the yttrium oxide Y2O3 (space group R-3c) (biaxial ε∥ = +1.5%, (0001) plane) was studied in RPBE, where its volume equals 15.3 A^3/atom. As measured, unstrained Y2O3 (Ia-3) has a volume of 14.89 Å³/atom (diffraction). In2PAs (space group P-4m2) (+2% uniaxial strain along [001]) was studied in GFN1-xTB (tight binding), where its volume equals 27.4 A^3/atom. Sr2AlBiO6 (space group Fm-3m) was studied in PET-OMat-S (machine-learned potential), where its volume equals 13.1 A^3/atom. Within DFT-PBE, Ag3Ga3Sn2 (space group Pmm2) (at 2 GPa) is found to have a volume of 20.2 A^3/atom. Within DFT (LDA), PdNi3Si4 (space group Pm) (+1% biaxial strain in the (001) plane) is found to have a volume of 12.4 A^3/atom. Within DFT-PBEsol, intermetallic TiRuPb (space group P-62m) (at 2 gigapascals) is found to have a volume of 17.9 A^3/atom. the zirconium titanium cobalt antimonide ZrTiCo2Sb2 (space group P-4m2) was studied in DFT-r2SCAN, where its volume equals 17.7 A^3/atom. CoGa3 (space group P42/mnm) (-1.5% uniaxial strain along [001]) was studied in DFT-PBEsol, where its volume equals 15.0 A^3/atom. As measured, unstrained CoGa3 (P42/mnm) has a volume of 15.60 Å³/atom (diffraction). Within PBE+D3(BJ), InGa3Se3S (space group P3m1) is found to have a volume of 24.7 A^3/atom. Within DFT (LDA), Sn2S2SeTe (space group P3m1) (biaxial ε∥ = +0.75%, (0001) plane) is found to have a volume of 24.6 A^3/atom. B4N3P (space group Cm) (biaxial ε∥ = +0.75%, (001) plane) was studied in DFT-PBEsol, where its volume equals 7.4 A^3/atom. Within SevenNet-l3i5 (machine-learned potential), TaW2 (space group Fmmm) is found to have a volume of 16.8 A^3/atom.